First-principles data

[DFT (PBEsol)] CHf, (001) thin film, thickness ~14 Å, Ti replacing the outermost Hf atoms: density of states within about 0.2 eV of the Fermi level = 0.125 states/eV per atom
[revPBE] (001)-oriented Cu2F5Li surface (Cmcm), 4.9 Å slab: density of states within about 0.2 eV of the Fermi level = 0.608 states/eV per atom, largest spin moment on one atom = 0.003 μB
[DFT (PBE)] TiNbSi4 (F222), (110) surface, 4.2 Å film: mean distance to the nearest neighbour = 2.505 Å, distance between the film's outermost nuclei = 2.305 Å, shortest distance between two atoms = 2.463 Å
[DFT (PBEsol)] Na3PSe4 (P-421c): elastic constant C33 = 36.71 GPa, elastic constant C44 = 4.77 GPa, highest zone-centre vibration of the computed cell = 436.9 cm⁻¹
[r2SCAN meta-GGA] (010)-oriented O3SSr surface (P2_1/m), 10.5 Å slab: ionization potential = 6.0 eV
[DFT (PBEsol)] Al5As3GaP2Sb (Cm): mean electron mass = 0.31 electron masses
[DFT (PBE)] (110)-oriented Al2RhRu surface (P4/mmm), 4.2 Å slab: density of states within about 0.2 eV of the Fermi level = 1.034 states/eV per atom
[DFT (PBE)] Sc6InN7 (Immm): lattice constant a = 3.220 Å, lattice constant b = 4.547 Å, lattice constant c = 22.48 Å
[PET-OMat-S+D3(BJ) (machine-learned potential)] InGa3Te4 (P3m1), Zn substituting for Ga (site 1 of 3), 1 in 12: substitution energy = 0.3 eV
[DFT (PBE)] (100)-oriented MoSi4W surface (C2/m), 11.7 Å slab (remark: doubtful: it includes the strain energy of another functional's geometry): surface energy = 2.5 J/m²
[PET-OMat-S (machine-learned potential)] (110)-oriented CoNbSn surface (F-43m), 6.2 Å slab: surface energy = 1.9 J/m²
[DFT (PBEsol)] (11-20)-oriented AlGaP2 surface (P3m1), 5.7 Å slab: ionization potential = 5.7 eV
[HSE06@PBE] O4SiSn (C222_1), point defect V_Si (q = 0), 24-atom supercell: calculated widest gap near the Fermi level = 2.900 eV, calculated gap between filled and empty levels = 2.900 eV, net spin moment of the cell = 4 μB, largest spin moment on one atom = 0.640 μB
[PBE+U] (100)-oriented O4TiZr surface (Pmn2_1), 7.8 Å slab: calculated smallest direct gap = 4.130 eV [measured: bulk O4TiZr (alloy, Pbcn): band gap 3.65 eV (diffuse reflectance at room temperature)]
[PET-MAD-S 1.6 (machine-learned potential)] (110)-oriented B6Ca surface (Pm-3m), 5.8 Å slab: surface energy = 3.4 J/m²
[MACE-MPA-0 (machine-learned potential)] NiPtZr2 (P2_1/m): lowest optical phonon at the zone centre (negative if imaginary) = 60.50 cm⁻¹
[DFT (PBEsol)] KLiO6Ta2 (C2): static permittivity = 13
[DFT (PBEsol)] (010)-oriented Sr2PbO4-type Cd2O4Sn surface, 14.9 Å slab: surface energy = 1.0 J/m²
[DFT-LDA] (11-20)-oriented InO3Sc surface (R3c), 10.7 Å slab: ionization potential = 6.8 eV
[DFT (PBEsol)] Al3AsGaPSb2 (Pm) (remark: doubtful): mean electronic relative permittivity = 11.73, long-wavelength refractive index (mean over directions) = 3.425
[r2SCAN meta-GGA] (110)-oriented bcc W surface, 13.4 Å slab: work function = 4.9 eV [measured: work function 5.25 eV ((110) face, clean surface before Cs exposure)]
[revPBE] (111)-oriented CaCd3 surface (Pm-3m), 10.5 Å slab: density of states within about 0.2 eV of the Fermi level = 0.661 states/eV per atom
[DFT (PBEsol)] Ag (Im-3m) (remark: doubtful): density of states within about 0.4 eV of the Fermi level = 0.270 states/eV per atom
[DFT-LDA] MnP-type NiSi, point defect Au_Ni, Au doping level: 25%: density of states within about 0.4 eV of the Fermi level = 0.370 states/eV per atom